{"compound": "PtZr2S6", "space_group": "No. 162", "system": "+2% biaxial strain in the (0001) plane", "method": "HSE06+D3", "unit cell dimension a [Å]": 6.279, "c-axis length [Å]": 6.007, "mass per unit volume [g/cm3]": 4.614, "average nearest-neighbor distance [Å]": 2.449, "distance from platinum to the closest atom in its first coordination shell [Å]": 2.415, "longest Pt–neighbour distance in the first coordination sphere [Å]": 2.415}
{"compound": "Ba5ZnCd5", "space_group": "Amm2", "system": "+1% biaxial strain in the (001) plane", "method": "r2SCAN", "electronic density of states near the Fermi level (within about 0.4 eV) [states/eV per atom]": 0.866, "strain energy [meV atom⁻¹]": 0.772, "mean in-plane normal stress in the tension-positive convention [GPa]": 0.367}
{"compound": "CdLiSeH", "space_group": "No. 166", "method": "PET-OMat-S (machine-learned potential)", "polycrystalline shear modulus in the Voigt-Reuss-Hill approximation [GPa]": 8.65, "Young's modulus (Voigt–Reuss–Hill average) [GPa]": 23.32, "single-crystal elastic constant C11 [GPa]": 42.69, "single-crystal elastic constant C12 [GPa]": 29.18, "single-crystal elastic constant C13 [GPa]": 17.19, "single-crystal elastic constant C33 [GPa]": 28.35}
{"compound": "Sn2MnO2Cl2", "space_group": "No. 12", "system": "spins parallel", "method": "rev-vdW-DF2", "magnetic moment [μB/atom]": 0.71}
{"compound": "Al2Pt2La", "space_group": "No. 129", "method": "PBEsol", "E_f [eV per atom]": -1.09}
{"compound": "Mo2ZnMgAs4", "space_group": "No. 164", "method": "AM05", "mean atomic volume [A^3/atom]": 17.5}
{"compound": "LaScAl2O6", "space_group": "P4/mmm", "system": "+0.75% shear strain between [100] and [001]", "method": "B3LYP", "calculated bandgap [eV]": 3.74}
{"compound": "Ga4Rh2Zr3", "space_group": "No. 174", "system": "at 4 GPa", "method": "rVV10", "electronic density of states near the Fermi level (within about 0.2 eV) [states/eV per atom]": 0.346}
{"compound": "Mg8SeTe7", "space_group": "Pmm2", "system": "+3% uniaxial strain along [010]", "method": "HSE06", "longest Se–neighbour distance in the first coordination sphere [Å]": 2.652, "mean lateral strain ε_lat [%]": -1.039}
{"compound": "C2H2N6O4", "space_group": "No. 14", "system": "at 6 GPa", "method": "DD-PBE0", "calculated bandgap [eV]": 6.00}
{"compound": "TaHf7", "space_group": "I4/mmm", "method": "PBEsol", "remark": "doubtful: the cells may differ in a second way, such as a distortion that only some of them made, so their differences needn't come from the stated change", "electronic density of states near the Fermi level (within about 0.2 eV) [states/eV per atom]": 1.546}
{"compound": "Ni3Au3Co", "space_group": "No. 44", "method": "PET-OMat-S (machine-learned potential)", "mean atomic volume [A^3/atom]": 14.0}
{"compound": "Ni6Ti2B", "space_group": "No. 225", "method": "r2SCAN", "E_f [eV per atom]": -0.33}
{"compound": "chromium(II) sulfide (CrS)", "space_group": "No. 194", "method": "HSE06", "remark": "not the ground state", "mean atomic volume [A^3/atom]": 16.7, "expt.": "volume 14.81 Å³/atom (diffraction)"}
{"compound": "InB3P3As", "space_group": "No. 8", "system": "+0.5% biaxial strain in the (001) plane", "method": "HSE06", "calculated lowest direct bandgap [eV]": 0.931}
{"compound": "AlPt2Ti", "space_group": "No. 123", "method": "HISS", "elastic-constant Debye temperature TD [K]": 374.4}